DFT results

cubic GeTe [Fm-3m] by HSE → HSE06 bulk modulus 55.3 GPa, shear modulus calculated with the HSE06 hybrid functional 48 GPa, Young's modulus calculated with HSE06 111 GPa; vs experimental value: GeTe (R3m): bulk modulus 36.7 GPa (resonant ultrasound spectroscopy at room temperature), shear modulus 23.4 GPa (ultrasonic pulse-echo time of flight), Young's modulus 50.9 GPa (resonant ultrasound spectroscopy at room temperature)
BaMn2O3 [Immm] by HSE → HSE06 bulk modulus 111.5 GPa, shear modulus calculated with the HSE06 hybrid functional 51 GPa, Young's modulus calculated with HSE06 132 GPa
BO6V3 [No. 62] by HSE → HSE06 bulk modulus 201 GPa, shear modulus calculated with the HSE06 hybrid functional 105 GPa, Young's modulus calculated with HSE06 269 GPa
RbNaZn3O4 [Cm] by HSE → HSE06 bulk modulus 86.3 GPa, shear modulus calculated with the HSE06 hybrid functional 39 GPa, Young's modulus calculated with HSE06 101 GPa
Al2GeTe [No. 122] by HSE → HSE06 bulk modulus 55.5 GPa, shear modulus calculated with the HSE06 hybrid functional 32 GPa, Young's modulus calculated with HSE06 81 GPa
Rb6Na2MnW6O24·12H2O [R-3m] by HSE → HSE06 bulk modulus 33 GPa, shear modulus calculated with the HSE06 hybrid functional 12 GPa, Young's modulus calculated with HSE06 33 GPa
CdHg2S3 [No. 9] by HSE → HSE06 bulk modulus 59.3 GPa, shear modulus calculated with the HSE06 hybrid functional 18 GPa, Young's modulus calculated with HSE06 50 GPa
Ag2SiTe4Zn [No. 82] by HSE06+D3 → HSE06 bulk modulus 53 GPa, shear modulus calculated with the HSE06 hybrid functional 17 GPa, Young's modulus calculated with HSE06 46 GPa, average sound velocity 1.898 km/s, minimum shear modulus 9.7 GPa
Cu2Ga2STe3 [No. 5] by HSE06+D3 → HSE06 bulk modulus 66 GPa, shear modulus calculated with the HSE06 hybrid functional 30 GPa, Young's modulus calculated with HSE06 78 GPa, average sound velocity 2.522 km/s, minimum shear modulus 18.3 GPa
SmRhSn [P-62m] by HSE → HSE06 bulk modulus 112 GPa, shear modulus calculated with the HSE06 hybrid functional 34 GPa, Young's modulus calculated with HSE06 93 GPa
SiPN3 [P21] by HSE → HSE06 bulk modulus 152 GPa, shear modulus calculated with the HSE06 hybrid functional 117 GPa, Young's modulus calculated with HSE06 280 GPa
Hg4SeTe3 [No. 31] by HSE → HSE06 bulk modulus 42 GPa, shear modulus calculated with the HSE06 hybrid functional 15 GPa, Young's modulus calculated with HSE06 40 GPa
pyrite-type zinc diselenide by HSE → HSE06 bulk modulus 64.4 GPa, shear modulus calculated with the HSE06 hybrid functional 30 GPa, Young's modulus calculated with HSE06 77 GPa
CaCrLaO6V [No. 7] by HSE → HSE06 bulk modulus 193.6 GPa, shear modulus calculated with the HSE06 hybrid functional 102 GPa, Young's modulus calculated with HSE06 260 GPa
F2In2O5Ra3 [No. 139] by HSE → HSE06 bulk modulus 87 GPa, shear modulus calculated with the HSE06 hybrid functional 37 GPa, Young's modulus calculated with HSE06 97 GPa
Cu2O4Zn [No. 141] by HSE → HSE06 bulk modulus 86.9 GPa, shear modulus calculated with the HSE06 hybrid functional 43 GPa, Young's modulus calculated with HSE06 112 GPa